{"formula": "Nb2 O9 Pb3 Zr1", "sg": "Cmmm, No. 65", "case": "biaxial ε∥ = +2.4%, (001) plane", "xc": "r²SCAN", "average DOS within approximately ±0.4 eV of the Fermi level [states/eV per atom]": 0.322, "avg. in-plane stress (+ = tension) [GPa]": 7.882}
{"formula": "Bi1 Na1 Nb2 O6", "sg": "Fm-3m, No. 225", "xc": "SevenNet-l3i5 (machine-learned potential)", "lowest zone-centre optic mode frequency (negative when imaginary) [cm-1]": -144.2}
{"formula": "La1 O8 Ta2 Y1", "sg": "C2, No. 5", "xc": "DFT-LDA", "hole conductivity effective mass (directional harmonic mean) [m_0]": 2.003}
{"formula": "Bi2InGaO6", "sg": "P-6m2", "xc": "GGA-PBE", "calculated minimum direct band gap [eV]": 1.925}
{"formula": "Si1 Ta2", "sg": "I4/mcm, No. 140", "xc": "GGA-PBE", "remark": "doubtful: it includes the strain energy of another functional's geometry", "formation energy [eV per atom]": -0.5, "measured": "formation enthalpy = -126 kJ/mol, or -0.435 eV/atom (298 K)"}
{"formula": "alpha-PbF2", "sg": "Pnma, No. 62", "case": "biaxial ε∥ = +3.6%, (001) plane", "xc": "DFT-LDA", "calculated electronic band gap [eV]": 4.2, "measured": "unstrained PbF2 (cubic, Fm-3m): band gap = 5.0 eV"}
{"formula": "SrZrNi4P4", "sg": "C2/m", "xc": "r²SCAN", "average DOS within approximately ±0.2 eV of the Fermi level [states/eV per atom]": 0.309}
{"formula": "Ge2 La1 Ru2", "sg": "I4/mmm, No. 139", "xc": "AM05", "average DOS within approximately ±0.2 eV of the Fermi level [states/eV per atom]": 0.456}
{"formula": "Rh1 Te1", "sg": "P63/mmc, No. 194", "xc": "PET-OMAD-S (machine-learned potential)", "elastic stiffness coefficient c44 [GPa]": 35.74}
{"formula": "S1 Se1 Zr1", "case": "2D sheet", "xc": "DFT-LDA", "in-plane ⟨Y2D⟩ [N/m]": 73.05}
{"formula": "Cs1 O8 P2 Sb1", "sg": "P-3, No. 147", "case": "+0.8% uniaxial deformation along [0001]", "xc": "MACE-MPA-0 (machine-learned potential)", "E_strain [meV/atom]": 0.144, "uniaxial tensile stress (negative in compression) [GPa]": 0.354}
{"formula": "Cr2 Ge6 Ti1", "sg": "C222, No. 21", "case": "biaxial ε∥ = -1.5%, (001) plane", "xc": "GGA-PBEsol", "total magnetic moment per atom [μB/atom]": 0.2}
{"formula": "cubic perovskite SrZrO3", "xc": "BLYP", "volume [Å^3/atom]": 15, "measured": "SrZrO3 (Pnma): volume = 13.79 Å³/atom (diffraction)"}
{"formula": "Sb2 Te3", "sg": "R-3m, No. 166", "xc": "PBE+D3(BJ)", "lowest zone-centre optic mode frequency (negative when imaginary) [cm-1]": 51.87}
{"formula": "Lu1 O4 Ta1", "sg": "P2/c, No. 13", "xc": "GGA-PBE", "energy relative to the P-4m2 phase [meV/atom]": -202.2}
{"formula": "Mg3Zn5O8", "sg": "P3m1", "case": "+3% uniaxial strain along [1-100], other dimensions held", "xc": "GGA-PBE", "electron effective mass [m_0]": 0.24}
{"formula": "ordered Ta0.5Nb0.5P", "sg": "P-6, No. 174", "xc": "GGA-PBE", "formation energy [eV per atom]": -0.4}
{"formula": "TiPt2NiSi4", "sg": "Pm", "case": "+1.5% uniaxial strain along [010]", "xc": "MACE-MPA-0 (machine-learned potential)", "E_strain [meV/atom]": 0.679, "uniaxial tensile stress (negative in compression) [GPa]": 0.987}
{"formula": "Ba2TiSi2O8", "sg": "P4bm", "case": "-0.75% biaxial strain in the (100) plane", "xc": "DFT-LDA", "E_strain [meV/atom]": 0.773, "avg. in-plane stress (+ = tension) [GPa]": -1.071}
{"formula": "Co1 Hf1 Si2 Ti1", "sg": "I-4m2, No. 119", "xc": "GGA-PBE", "volume [Å^3/atom]": 15}
{"formula": "SrPbTi2O6", "sg": "P4/mmm", "case": "+2.25% biaxial strain in the (001) plane", "xc": "GGA-PBEsol", "calculated electronic band gap [eV]": 1.8, "measured": "Pb0.5Sr0.5TiO3 (alloy): optical gap = 3.55 eV (film)"}
{"formula": "ordered W0.5Mo0.5SSe", "sg": "P3m1, No. 156", "case": "biaxial ε∥ = +2%, (0001) plane", "xc": "CHGNet 0.3.0+D3(BJ) (machine-learned potential)", "volume [Å^3/atom]": 19}
{"formula": "Au1 O2", "sg": "Cmcm, No. 63", "xc": "r²SCAN", "calculated electronic band gap [eV]": 0.0}
{"formula": "B2 Co1 Fe1", "sg": "I-4m2, No. 119", "case": "biaxial ε∥ = -2.25%, (001) plane", "xc": "MACE-MPA-0 (machine-learned potential)", "E_strain [meV/atom]": 10.86, "avg. in-plane stress (+ = tension) [GPa]": -10.23}